First-principles data

compound	space group	system	observed	theory	remark	result
PbSnSeTe	P4/mmm, tetragonal	(001) biaxial strain, ε = -1.5%	-	PBEsol	-	E(ε) − E(0) 6.326 meV/atom; average in-plane stress (tensile positive) -2.287 GPa
NbMo2	Fmmm	-	-	vdW-DF-cx	-	lowest ω_opt(Γ) (< 0 if imaginary) 149.2 cm^-1
Pb₃Bi₂	P3̄m1, trigonal	-	-	r2SCAN	doubtful	DOS within ~0.2 eV of E_F 0.355 states/eV per atom
SnSi3	P-4m2	-1.5% biaxial strain in the (001) plane	-	PBE	-	lowest ω_opt(Γ) (< 0 if imaginary) 95.47 cm^-1
AgCoGaF₆	P321, trigonal	-	-	PBE+U	-	total magnetic moment per atom 0.33 Bohr magnetons per atom
SnSi₂	I4/mmm, tetragonal	-	-	r2SCAN	-	formation energy 0.56 eV/atom
GaAl₃O₆	R3̄, rhombohedral	(0001) biaxial strain, ε = +1%	GaAl3O6 (alloy, R-3c): band gap 7.88 eV (film, XPS energy-loss onset)	HSE06@PBE	-	calculated E_g^dir 6.462 eV
SrPd₂Ga₂	I4/mmm, tetragonal	-	-	PBE	-	elastic modulus C33 77.40 GPa; elastic modulus C44 26.21 GPa; Poisson's ratio (Voigt–Reuss–Hill average) 0.400; polycrystalline longitudinal elastic wave velocity v_l 3.409 km s⁻¹; speed of sound (shear waves, polycrystal) 1.395 km s⁻¹; Θ_D (elastic) 170.9 K
CdZnS2	P3m1	-1.2% biaxial strain in the (10-10) plane	-	PET-OMat-S (machine-learned potential)	-	E(ε) − E(0) 2.117 meV/atom; average in-plane stress (tensile positive) -1.221 GPa
FeNi₃Si₈	Cmmm, orthorhombic	-	-	PBEsol	-	formation energy -0.50 eV/atom
K₂Ge₂Cl₃Br₃	P4̄m2, tetragonal	-	-	LDA	-	lowest ω_opt(Γ) (< 0 if imaginary) -101.3 cm^-1
Tl2MnGaF7	Imma	-	-	PBE+U	-	calculated band gap on the k-point mesh, which may exceed the true gap (0 if below 0.1 eV) 3.19 eV
MoSe2	-	sheet, +2.25% biaxial strain in its plane	-	PET-OMat-S+D3(BJ) (machine-learned potential)	-	E(ε) − E(0) 12.64 meV/atom; average in-plane stress σ_2D (+ tensile, − compressive) 2.762 N/m
Ru₂CoSn	Fm3̄m, cubic	-	-	PBEsol	-	lowest ω_opt(Γ) (< 0 if imaginary) 180.1 cm^-1
LuGa₃O₆	Cm, monoclinic	(010) biaxial strain, ε = +2.4%	-	PBE	-	average in-plane stress (tensile positive) 6.236 GPa
Al₅InN₆	P31m, trigonal	-	-	r2SCAN	-	lowest ω_opt(Γ) (< 0 if imaginary) 177.4 cm^-1; orientationally averaged electronic relative permittivity ε_r,∞ 4.616; directionally averaged long-wavelength refractive index 2.148; double refraction (n_e − n_o) 0.047
Hf₂CoNi₃Si₄	C222, orthorhombic	(001) biaxial strain, ε = +0.75%	-	PBE	-	maximum first-shell bond length around nickel 2.278 Å; out-of-plane strain normal to (001) -0.605 %
Nb₄AlC₃ MAX phase	-	under +1.2% shear between [11̄00] and [112̄0]	-	PBE	-	DOS within ~0.4 eV of E_F 0.298 states/eV per atom; E(ε) − E(0) 0.916 meV/atom; shear stress τ 1.843 GPa
Cs2CuBiF6	P4/mmm	-	-	PBEsol	doubtful: the gap is so narrow that the bands may be crossed or inverted	calculated E_g 0.10 eV
TiVC2	R-3m	-	-	PBEsol	-	DOS within ~0.2 eV of E_F 0.403 states/eV per atom; average v_F 4.211 10⁵ m/s; ħω_p (directional average) 4.721 eV; intraband plasma frequency ω_p (E ∥ ab) 4.663 eV; c-axis unscreened plasma energy 4.835 eV; mean ρ_0 × λ over crystal directions 10.58 10⁻¹⁶ Ω m²
GeSiO3	Amm2	-	-	PBE	-	V/N 12.2 Å³ per atom
TaNb3P4	C2	-1.5% uniaxial strain along [100]	-	r2SCAN+rVV10	-	V/N 15.8 Å³ per atom
MnFe₃Pt₂Pd₂	Pmmm, orthorhombic	-	-	PBEsol	-	crystallographic density D_x 12.67 g/cm³; mean nearest-neighbour distance 2.614 Å; a 3.656 Å; unit-cell parameter b 3.872 Å; lattice constant c 7.642 Å; ⟨d_NN⟩ (Pd site, 12-fold coordination) 2.706 Å
CdHg₅S₃Te₃	P3m1, trigonal	-	-	LDA	-	formation energy -0.18 eV/atom